According to DFT-PBEsol, rhombohedral ScGaO₃ in R32 has a lowest Γ-point phonon frequency excluding acoustic modes (imaginary reported as negative) of 171.9 1/cm.
At the DFT-PBE level, orthorhombic NbMoV₂Se₈ in Pmmm shows a mean atomic volume of 21.9 Å3/atom.
According to revTPSS, Hf2ZrTi2N5 in Imm2 has a density of electronic states g(E) within roughly 0.2 eV on either side of the Fermi level of 0.342 states/eV per atom.
At the DFT-HSE06 level, hexagonal K₅AgSe₃ in P-62m shows a computed lowest direct band-gap energy E_dir of 2.002 eV.
According to DFT-r2SCAN, orthorhombic strontium selenogallate in Cccm (+1.2% biaxial strain in the (010) plane) has a hole effective mass (harmonic mean over directions) of 0.710 m0, a strain energy of 1.975 meV atom⁻¹ and an average in-plane stress (tensile positive) of 1.005 GPa.
At the MACE-MPA-0 (machine-learned potential) level, orthorhombic ordered W₀.₇₅Mo₀.₂₅C in Amm2 shows a K_0 of 459 GPa.
According to DFT-HSE06, trigonal ordered BiTe₀.₅Se₀.₅ in P3m1 (remark: doubtful: the step to a band edge, which was taken from another method's bands, may not hold here) has a computed lowest direct band-gap energy E_dir of 0.202 eV.
According to PET-OMat-S (machine-learned potential), orthorhombic RbLaSi₄ in Pmmm has a mean atomic volume of 27.4 Å3/atom.
According to WC+SOC, monoclinic ordered Sn₀.₆₂₅Ge₀.₃₇₅ in Cm (Cm order with 75% unlike pairs) has a density of electronic states g(E) within roughly 0.2 eV on either side of the Fermi level of 0.074 states/eV per atom.
According to non-SCC DFTB+LJ (tight binding), h-boron nitride (+0.8% uniaxial strain along [1-100]) has an electron band mass of 0.58 m0.
At the DFT-PBEsol level, a sheet of VSnSe4 (remark: doubtful) shows a DOS spin polarization near E_F of 50.59 % and a max. atomic spin moment m_s of 0.840 μ_B.
At the PBE+D3(BJ) level, trigonal ordered GaSe₀.₅S₀.₅ in P-3m1 (P-3m1 order with 17% unlike pairs) shows an E_f of -0.64 eV per atom.
At the PBE+U level, monoclinic Cr₂SO₄F₂ in C2/c shows a mean atomic volume of 12.9 Å3/atom.
At the PET-OMat-S (machine-learned potential) level, monoclinic RuIr₃Si₈ in C2/m shows a K_0 of 182 GPa.
According to DFT (LDA), tetragonal CdSnO₂ in P4/nmm (on the lattice of MgSnO2) has a density of electronic states g(E) within roughly 0.2 eV on either side of the Fermi level of 0.183 states/eV per atom.
According to SevenNet-0 (machine-learned potential), trigonal Fe₈PtNi₃ in P-3m1 has an E_f of 0.05 eV per atom.
At the HSE06@PBE level, cubic perovskite lead hafnate shows a computed lowest direct band-gap energy E_dir of 3.517 eV. Measurements on PbHfO3 (perovskite, Pbam) find a band gap of 3.4 eV (optical measurement).
According to rSCAN, tetragonal Nb₄Pd₃P₈ in P-4m2 (at 12 GPa) has a density of electronic states g(E) within roughly 0.4 eV on either side of the Fermi level of 0.371 states/eV per atom.
According to DFT-PBEsol, MnPtCo6 in P4/mmm (+2.25% shear strain between [001] and [100]) (remark: not the ground state; doubtful) has a density of electronic states g(E) within roughly 0.2 eV on either side of the Fermi level of 1.534 states/eV per atom, a DOS spin polarization near E_F of -22.09 % and a strain energy of 2.539 meV atom⁻¹.
According to DFT-PBEsol, Fe4Co3Ni in Pmm2 (+1% biaxial strain in the (010) plane) has a distance from nickel to the furthest atom in its first coordination sphere of 2.547 Å and a strain component in the direction normal to (010) of -0.651 %.
At the DFT-r2SCAN level, rhombohedral B₂Al₃P₄As in R3m (remark: without LO-TO splitting) shows a maximum zone-center phonon frequency (no LO-TO splitting) of 713 1/cm.
According to PBE+U, orthorhombic NaSrCrO₃ in Cmce has a magnetization M of 0.50 Bohr magnetons per atom.
At the DFT-PBE level, rhombohedral CdMnSe₂ in R-3m (+1.5% uniaxial strain along [0001], other dimensions held) shows a magnetization M of 0.00 Bohr magnetons per atom.
According to MACE-MPA-0 (machine-learned potential), rhombohedral Li₂BiNbO₆ in R3 has a C44 of 17.88 GPa, a ν (Hill average) of 0.328, a v_L (polycrystal) of 4.554 km s⁻¹, a transverse wave speed c_T in a polycrystalline solid of 2.307 km s⁻¹ and a θ_D^el of 332.2 K.